Relaxed structures from a DFT study of Pt on La's site in LaAlO3 (R-3c)

They can include metastable forms and reference structures, such as a clean host or a free molecule. Learned potentials proposed many of the starting structures, and made any amorphous part.

A periodic cell (Al16La15O48Pt, charge -1), relaxed in DD-RSH-CAM:
80
Lattice="-5.3688 3.0997 8.7405 -5.3688 -3.0997 -8.7405 0 -6.1993 8.7405" pbc="T T T"
Pt -4.967 -3.783 -5.451
Al -8.008 -1.558 -4.38
O -5.21 -4.457 -3.495
O -6.838 -2.297 -3.116
O -4.061 -2.017 -3.105
Al -5.354 -3.042 -2.214
O -6.597 -4.085 -1.166
O -3.922 -3.846 -1.183
La -8.037 -1.545 -1.115
La -2.675 -1.547 -1.082
La -5.371 -6.204 -1.048
O -5.504 -1.637 -0.929
Al -8.042 -4.647 -0.014
Al -5.375 0.002 0.018
O -5.32 -7.616 0.95
O -7.924 -2.983 0.938
O -1.579 -0.582 0.941
O -2.563 -3.049 1.037
O -4.11 -5.256 1.101
La -5.345 -3.12 1.098
O -6.893 -0.528 1.132
O -6.788 -5.42 1.158
O -4.193 -0.867 1.216
O -9.626 -0.813 1.332
Al -5.376 -6.238 2.219
Al -8.015 -1.612 2.2
Al -2.659 -1.487 2.176
O -1.122 -2.106 3.146
O -3.906 -6.813 3.233
O -6.536 -2.2 3.176
O -6.7 -6.986 3.288
La -7.975 -4.767 3.288
La -2.708 -4.67 3.287
O -9.123 -2.794 3.29
O -3.834 -2.497 3.326
La -5.33 0.018 3.29
O -2.875 -0.019 3.346
O -5.438 -4.66 3.353
O -8.335 -0.081 3.432
Al -2.742 -7.735 4.402
Al -10.695 -3.159 4.38
Al -5.339 -3.086 4.385
La -5.385 -6.232 5.43
O -8.008 -6.123 5.422
O -2.513 -6.092 5.361
O -1.454 -3.583 5.446
O -5.256 -1.494 5.388
La -2.641 -1.468 5.423
O -6.827 -3.684 5.459
La -8.031 -1.56 5.497
O -6.804 0.7 5.542
O -4.117 0.935 5.481
O -4.142 -3.951 5.577
O -9.554 -3.925 5.642
Al -8.053 -4.652 6.595
Al -2.674 -4.638 6.561
Al -5.351 -0.016 6.565
O -6.575 -5.372 7.546
O -1.19 -5.345 7.504
O -3.915 -0.741 7.564
O -9.263 -5.626 7.746
O -3.904 -5.631 7.659
La -5.337 -3.135 7.659
O -6.6 -0.963 7.659
O -8.133 -3.176 7.757
O -2.784 -3.189 7.776
O -5.434 1.475 7.763
Al -0.048 -6.178 8.792
Al -8.041 -1.568 8.756
O -5.234 -4.582 9.743
La -5.368 -0.024 9.828
La -8.146 -4.648 9.902
La -2.645 -4.65 9.895
O -6.806 -2.394 9.929
O -4.121 -2.124 9.863
Al -5.388 -3.114 10.935
O -6.653 -4.123 11.993
O -3.978 -3.811 11.972
O -5.561 -1.634 12.143
La -5.36 -3.13 14.224

A periodic cell (Al16La15O48Pt, charge -2, net moment 1 μB), relaxed in DD-RSH-CAM:
80
Lattice="-5.3688 3.0997 8.7405 -5.3688 -3.0997 -8.7405 0 -6.1993 8.7405" pbc="T T T"
Pt -5.123 -3.551 -5.469
Al -8.008 -1.569 -4.39
Al -2.725 -1.564 -4.381
O -6.786 -2.448 -3.251
O -5.166 -4.782 -3.093
O -4.002 -2.19 -3.137
Al -5.362 -3.107 -2.203
La -5.382 -6.205 -1.071
O -6.676 -3.983 -1.107
La -8.042 -1.552 -1.124
O -5.568 -1.522 -1.104
La -2.683 -1.547 -1.089
O -3.987 -3.697 -0.977
Al -10.735 -0.008 0.013
O -9.364 -0.996 0.898
O -5.198 -7.729 1.042
O -6.756 -5.591 1.014
O -4.081 -0.973 1.042
O -1.452 -0.709 0.977
O -4.061 -5.328 1.125
O -7.811 -3.128 1.146
La -5.348 -3.122 1.09
O -6.741 -0.626 1.141
O -2.465 -3.158 1.171
Al -5.374 -6.246 2.2
Al -8.041 -1.55 2.164
Al -2.653 -1.522 2.188
O -5.562 -4.584 3.212
O -8.298 0.051 3.209
O -2.932 0.053 3.213
O -6.738 -6.962 3.251
La -8.033 -4.686 3.28
La -2.706 -4.647 3.282
O -9.298 -2.525 3.257
O -3.95 -2.437 3.279
La -5.364 0.023 3.266
O -3.972 -6.736 3.363
O -6.648 -2.107 3.352
O -1.287 -2.098 3.359
Al -5.363 -3.096 4.38
Al -0.005 -3.114 4.388
La -5.37 -6.299 5.424
O -9.465 -4.093 5.381
O -4.105 -4.096 5.402
La -8.094 -1.538 5.433
La -2.622 -1.509 5.423
O -6.741 0.572 5.351
O -7.856 -6.224 5.513
O -2.462 -6.237 5.487
O -1.428 -3.757 5.452
O -6.783 -3.738 5.472
O -5.134 -1.598 5.527
O -4.06 0.87 5.475
Al -2.696 -4.658 6.545
Al -5.362 -0.015 6.547
Al -8.058 -4.647 6.552
O -3.97 -5.566 7.618
O -9.351 -5.536 7.61
O -8.269 -3.064 7.583
La -5.366 -3.103 7.643
O -2.896 -3.07 7.599
O -6.673 -0.888 7.613
O -5.564 1.581 7.552
O -6.661 -5.235 7.72
O -1.293 -5.247 7.674
O -3.987 -0.591 7.735
Al -5.358 -6.194 8.744
Al -8.047 -1.564 8.741
Al -2.686 -1.547 8.742
O -6.753 -2.535 9.734
La -8.116 -4.687 9.86
O -5.11 -4.673 9.865
La -2.601 -4.697 9.868
O -4.072 -2.18 9.873
La -5.355 0.039 9.854
Al -5.373 -3.102 10.91
O -6.686 -4.01 11.958
O -5.613 -1.511 11.958
O -4.017 -3.692 12.106
La -5.362 -3.13 14.206

A periodic cell (Al16La15O48Pt, charge -3), relaxed in DD-RSH-CAM with forces of up to 0.12 eV/Å left:
80
Lattice="-5.3688 3.0997 8.7405 -5.3688 -3.0997 -8.7405 0 -6.1993 8.7405" pbc="T T T"
Al -5.362 -3.099 -8.699
Pt -5.339 -3.158 -5.467
Al -5.369 -6.176 -4.365
Al -8.013 -1.562 -4.37
Al -2.698 -1.571 -4.37
O -6.814 -2.393 -3.177
O -5.2 -4.735 -3.145
O -3.992 -2.166 -3.123
Al -5.361 -3.1 -2.203
La -5.383 -6.194 -1.079
O -6.668 -4.014 -1.108
O -5.546 -1.557 -1.057
La -2.669 -1.557 -1.071
La -8.043 -1.548 -1.093
O -3.978 -3.735 -1.023
O -5.201 -7.661 0.985
O -9.356 -0.925 0.962
O -1.452 -0.697 1.014
O -6.768 -5.547 1.06
O -7.837 -3.086 1.107
La -5.358 -3.106 1.104
O -2.482 -3.118 1.089
O -4.076 -0.933 1.078
O -6.729 -0.622 1.14
O -4.08 -5.262 1.157
Al -5.368 -6.229 2.209
Al -8.065 -1.531 2.208
Al -2.648 -1.543 2.206
O -3.984 -2.48 3.235
O -6.743 -6.964 3.251
O -3.926 -6.764 3.324
La -8.031 -4.683 3.294
O -5.555 -4.64 3.291
La -2.667 -4.623 3.286
O -9.292 -2.549 3.255
O -1.373 -2.341 3.326
O -6.639 -2.192 3.323
O -8.062 -0.006 3.294
La -5.397 0.004 3.291
O -2.931 -0.006 3.294
Al -5.359 -3.101 4.391
La -5.357 -6.308 5.405
O -4.093 -4.056 5.435
O -9.454 -4.032 5.432
La -8.133 -1.503 5.405
La -2.586 -1.498 5.403
O -6.733 0.629 5.445
O -7.856 -6.171 5.481
O -2.462 -6.203 5.459
O -6.774 -3.681 5.524
O -1.401 -3.744 5.527
O -5.113 -1.548 5.469
O -4.069 0.932 5.51
Al -2.693 -4.66 6.567
Al -8.049 -4.634 6.574
Al -5.35 -0.012 6.569
O -9.349 -5.57 7.601
O -3.966 -5.6 7.606
O -6.655 -0.948 7.601
O -5.544 1.541 7.648
O -6.648 -5.26 7.707
O -1.29 -5.291 7.678
O -8.271 -3.108 7.667
La -5.366 -3.096 7.661
O -2.895 -3.111 7.671
O -3.97 -0.62 7.708
Al -5.349 -6.192 8.749
Al -8.048 -1.567 8.747
Al -2.694 -1.544 8.754
O -5.111 -4.641 9.834
O -6.773 -2.509 9.8
La -8.13 -4.705 9.911
La -2.587 -4.704 9.915
O -4.09 -2.136 9.896
La -5.352 0.104 9.917
Al -5.36 -3.101 10.929
O -6.645 -4.018 11.984
O -5.559 -1.574 12.045
O -3.985 -3.734 12.079
La -5.355 -3.109 14.214

A periodic cell (Al16La15O48Pt, charge -1, net moment 2 μB), relaxed in DD-RSH-CAM:
80
Lattice="-5.3688 3.0997 8.7405 -5.3688 -3.0997 -8.7405 0 -6.1993 8.7405" pbc="T T T"
Al -5.389 -3.086 -8.701
Pt -4.987 -3.759 -5.448
Al -8.009 -1.557 -4.38
Al -2.716 -1.544 -4.353
O -5.271 -4.563 -3.372
O -4.058 -2.088 -3.151
O -6.834 -2.319 -3.12
Al -5.361 -3.07 -2.201
O -3.92 -3.842 -1.17
La -5.368 -6.198 -1.062
O -6.608 -4.065 -1.109
La -8.041 -1.541 -1.102
La -2.675 -1.547 -1.082
O -5.477 -1.631 -0.956
Al -8.049 -4.646 0.003
O -5.304 -7.63 0.955
O -7.936 -3.002 0.985
O -2.586 -3.047 1.021
O -1.52 -0.622 0.986
O -4.122 -5.253 1.106
La -5.347 -3.115 1.097
O -6.828 -0.548 1.099
O -6.809 -5.438 1.185
O -9.508 -0.815 1.21
O -4.161 -0.847 1.208
Al -5.376 -6.236 2.219
Al -7.985 -1.553 2.161
Al -2.665 -1.514 2.19
O -3.896 -6.838 3.218
O -6.576 -2.245 3.172
O -1.224 -2.247 3.193
O -6.685 -7.011 3.289
La -8.003 -4.717 3.288
La -2.698 -4.658 3.291
O -9.265 -2.542 3.291
O -3.892 -2.502 3.307
La -5.342 0.016 3.286
O -5.456 -4.684 3.372
O -8.163 -0.062 3.385
O -2.856 -0.04 3.359
Al -0.023 -3.156 4.419
Al -5.357 -3.092 4.384
La -5.378 -6.253 5.428
O -7.985 -6.115 5.395
O -2.548 -6.111 5.371
O -5.267 -1.481 5.377
La -2.647 -1.482 5.433
O -6.839 -3.665 5.457
O -1.469 -3.651 5.479
La -8.047 -1.525 5.499
O -4.113 0.946 5.473
O -9.531 -3.925 5.594
O -4.152 -3.943 5.582
O -6.795 0.72 5.558
Al -8.05 -4.645 6.578
Al -2.685 -4.648 6.572
Al -5.35 -0.007 6.561
O -6.574 -5.367 7.537
O -1.208 -5.364 7.532
O -3.913 -0.731 7.561
O -9.275 -5.606 7.69
O -3.906 -5.626 7.66
La -5.339 -3.13 7.659
O -6.601 -0.959 7.66
O -5.437 1.476 7.749
O -8.139 -3.172 7.759
O -2.788 -3.187 7.784
Al -5.36 -6.193 8.747
Al -8.048 -1.564 8.759
O -5.239 -4.569 9.738
La -5.391 0.008 9.826
La -2.632 -4.667 9.897
La -8.131 -4.648 9.891
O -6.814 -2.378 9.941
O -4.133 -2.104 9.863
Al -5.374 -3.1 10.935
O -3.946 -3.807 11.95
O -6.619 -4.075 12.012
O -5.498 -1.621 12.147
La -5.364 -3.127 14.225

A periodic cell (Al16La15O48Pt, charge +3), relaxed in r2SCAN with forces of up to 0.39 eV/Å left:
80
Lattice="-5.3688 3.0997 8.7405 -5.3688 -3.0997 -8.7405 0 -6.1993 8.7405" pbc="T T T"
O -4.154 -2.529 -5.599
Pt -6.193 -3.014 -5.49
Al -2.639 -1.493 -4.202
O -6.544 -2.442 -3.53
O -5.054 -4.713 -3.154
O -3.866 -2.192 -3.008
Al -5.283 -3.133 -2.192
O -6.736 -3.953 -1.24
La -5.355 -6.195 -1.132
La -8.058 -1.565 -1.083
O -5.585 -1.568 -1.061
La -2.669 -1.566 -1.04
O -4.038 -3.788 -0.885
Al -8.033 -4.655 -0.013
Al -5.367 0.001 0.019
O -5.141 -7.631 0.895
O -9.293 -0.923 0.93
O -6.669 -5.482 1.018
O -7.813 -3.136 1.043
O -3.992 -0.889 1.035
La -5.335 -3.153 1.075
O -2.388 -3.079 1.13
O -3.916 -5.336 1.302
O -6.726 -0.606 1.305
O -1.235 -0.553 1.309
Al -5.369 -6.233 2.091
Al -8.034 -1.696 2.072
Al -2.707 -1.61 2.161
O -6.68 -7.233 3.107
O -3.967 -2.487 3.204
O -9.27 -2.444 3.203
La -8.045 -4.627 3.283
La -2.636 -4.631 3.286
O -6.692 -2.176 3.348
La -5.329 0.001 3.272
O -2.816 -0.036 3.315
O -4.098 -7.247 3.364
O -5.489 -4.805 3.353
O -1.186 -1.994 3.378
Al -5.335 -3.113 4.396
Al -10.647 -3.018 4.379
O -6.689 0.598 5.273
O -7.796 -6.207 5.424
O -2.522 -6.127 5.381
O -9.355 -4.022 5.355
O -4.003 -3.956 5.415
O -5.154 -1.544 5.447
La -5.348 -6.198 5.543
O -6.681 -3.775 5.541
O -1.325 -3.736 5.494
La -8.031 -1.618 5.52
La -2.683 -1.594 5.535
O -3.972 0.874 5.571
Al -8.023 -4.663 6.545
Al -2.675 -4.645 6.542
Al -5.358 -0.022 6.56
O -9.377 -5.57 7.501
O -6.731 -0.88 7.547
O -4.018 -5.544 7.574
O -1.353 -5.385 7.682
O -6.702 -5.346 7.724
O -8.219 -3.112 7.651
La -5.367 -3.087 7.651
O -2.814 -3.119 7.663
O -4.038 -0.706 7.736
O -5.579 1.53 7.666
Al -10.673 -6.174 8.748
Al -8.009 -1.565 8.768
La -2.702 -4.603 9.713
O -6.66 -2.436 9.743
La -8.07 -4.653 9.754
O -5.156 -4.658 9.84
La -5.301 0 9.829
O -3.967 -2.241 9.939
Al -5.36 -3.106 10.905
O -6.838 -4.11 11.891
O -5.571 -1.516 11.998
O -4.061 -3.781 12.128
Al -2.75 -4.581 13.157
La -5.343 -3.036 14.243

A periodic cell (Al16La15O48Pt, charge +2, atomic moments summing to 0.9 μB), relaxed in r2SCAN with forces of up to 0.13 eV/Å left:
80
Lattice="-5.3688 3.0997 8.7405 -5.3688 -3.0997 -8.7405 0 -6.1993 8.7405" pbc="T T T"
Pt -6.142 -3.1 -5.463
O -4.115 -3.101 -5.459
O -6.572 -2.521 -3.511
O -5.075 -4.747 -3.146
O -3.941 -2.142 -3.099
Al -5.295 -3.134 -2.204
O -6.708 -3.972 -1.203
La -5.348 -6.197 -1.09
La -8.045 -1.557 -1.081
O -5.596 -1.551 -1.088
La -2.68 -1.548 -1.102
O -3.997 -3.723 -0.958
Al -8.035 -4.657 -0.005
O -9.31 -0.957 0.917
O -5.074 -7.653 0.964
O -6.704 -5.56 1.037
O -3.986 -0.884 1.015
O -7.787 -3.139 1.065
La -5.341 -3.145 1.061
O -2.397 -3.069 1.117
O -3.994 -5.247 1.189
O -6.749 -0.594 1.289
O -1.197 -0.58 1.328
Al -8.074 -1.684 2.099
Al -5.293 -6.225 2.164
Al -2.713 -1.603 2.151
O -6.57 -7.264 3.173
O -9.307 -2.581 3.161
O -3.984 -2.44 3.206
La -2.681 -4.657 3.285
La -8.048 -4.647 3.27
O -5.6 -4.641 3.272
La -5.338 0.002 3.279
O -2.783 -0.002 3.278
O -3.939 -6.719 3.398
O -6.746 -2.082 3.387
O -1.195 -2.034 3.384
Al -8.084 -7.7 4.403
Al -10.664 -3.078 4.393
Al -5.364 -3.092 4.384
Al -2.706 -7.621 4.454
O -6.756 0.58 5.258
O -7.772 -6.234 5.442
O -9.366 -4.055 5.366
O -4.012 -3.993 5.382
La -5.324 -6.191 5.465
O -2.411 -6.167 5.492
O -6.698 -3.755 5.541
O -1.336 -3.741 5.517
La -8.076 -1.573 5.481
O -5.136 -1.553 5.464
La -2.676 -1.613 5.542
O -3.99 0.878 5.537
Al -5.368 -0.019 6.548
Al -8.022 -4.657 6.553
Al -2.666 -4.647 6.558
O -9.369 -5.578 7.515
O -4.014 -5.542 7.566
O -8.235 -3.103 7.647
La -5.384 -3.1 7.647
O -2.857 -3.103 7.647
O -6.703 -0.891 7.555
O -5.599 1.548 7.637
O -6.702 -5.313 7.74
O -4.013 -0.661 7.728
O -1.338 -5.329 7.76
Al -5.366 -6.186 8.746
Al -8.021 -1.546 8.742
Al -10.665 -6.167 8.76
O -5.137 -4.651 9.831
La -8.076 -4.637 9.811
La -2.676 -4.592 9.755
O -6.698 -2.451 9.751
La -5.322 -0.019 9.824
O -4.011 -2.214 9.913
Al -5.366 -3.113 10.91
O -6.753 -4.131 11.901
O -5.603 -1.563 12.021
O -3.99 -3.768 12.09
La -5.338 -3.06 14.228

A periodic cell (Al16La15O48Pt, atomic moments summing to 0.9 μB), relaxed in r2SCAN:
80
Lattice="-5.3688 3.0997 8.7405 -5.3688 -3.0997 -8.7405 0 -6.1993 8.7405" pbc="T T T"
Pt -6.248 -3.1 -5.46
Al -2.716 -1.58 -4.389
O -6.633 -2.522 -3.508
O -5.129 -4.754 -3.126
O -3.942 -2.248 -3.138
Al -5.33 -3.133 -2.216
O -6.755 -3.942 -1.186
O -5.592 -1.533 -1.184
La -5.363 -6.198 -1.086
La -2.693 -1.567 -1.136
La -8.06 -1.532 -1.041
O -4.049 -3.726 -0.939
Al -2.683 -4.646 0.004
Al -5.377 -0.006 -0.019
O -3.986 -0.92 0.942
O -5.129 -7.644 0.952
O -6.725 -5.525 1.041
O -9.314 -0.853 0.96
O -7.91 -3.102 1.093
La -5.419 -3.121 1.08
O -2.394 -3.082 1.111
O -4.015 -5.254 1.206
O -6.661 -0.73 1.154
O -1.261 -0.577 1.329
Al -2.766 -1.609 2.146
Al -5.329 -6.242 2.168
Al -8.085 -1.521 2.209
O -6.656 -7.255 3.157
O -9.339 -2.472 3.229
O -4.016 -2.504 3.169
O -3.968 -6.824 3.335
O -5.597 -4.729 3.321
La -2.694 -4.702 3.282
La -8.062 -4.597 3.28
O -6.693 -2.267 3.335
O -8.044 0 3.278
La -5.489 0.001 3.282
O -3.031 0 3.278
O -1.282 -2.039 3.407
Al -10.698 -3.058 4.394
Al -5.376 -3.124 4.375
La -5.315 -6.254 5.425
O -9.386 -4.046 5.355
O -4.026 -3.968 5.385
La -8.082 -1.523 5.419
O -5.17 -1.525 5.43
O -6.662 0.726 5.405
O -7.766 -6.219 5.456
O -2.538 -6.199 5.472
O -1.355 -3.775 5.519
La -2.721 -1.595 5.528
O -6.709 -3.743 5.57
O -3.989 0.916 5.614
Al -8.052 -4.653 6.557
Al -2.706 -4.655 6.553
Al -5.377 0.006 6.579
O -9.419 -5.57 7.504
O -6.75 -0.895 7.529
O -4.064 -5.504 7.565
O -8.28 -3.099 7.648
O -2.867 -3.1 7.648
O -1.385 -5.355 7.749
La -5.427 -3.099 7.653
O -4.062 -0.695 7.736
O -5.591 1.534 7.739
O -6.749 -5.301 7.775
Al -2.706 -1.546 8.748
Al -10.699 -6.165 8.777
O -6.71 -2.459 9.73
La -2.721 -4.607 9.77
La -8.083 -4.683 9.877
O -5.17 -4.678 9.877
O -4.025 -2.237 9.915
La -5.312 0.047 9.871
Al -5.376 -3.078 10.927
O -6.695 -3.932 11.966
O -5.596 -1.471 11.977
O -4.019 -3.697 12.136
Al -2.766 -4.592 13.156
La -5.418 -3.082 14.219
